Calculated properties

Sr16LuSc15O40 (Cm) by r2SCAN meta-GGA => average volume per atom 14.5 Å³/atom
alpha-GaPO4 by r2SCAN meta-GGA => average volume per atom 12.8 Å³/atom [measured: volume 12.60 Å³/atom (173 K, diffraction)]
BiNi2ScO6 (R3) by r2SCAN+U => average volume per atom 11.4 Å³/atom
clinopyroxene NaGe2VO6 by r2SCAN+U => average volume per atom 11.6 Å³/atom [measured: volume 11.60 Å³/atom (diffraction)]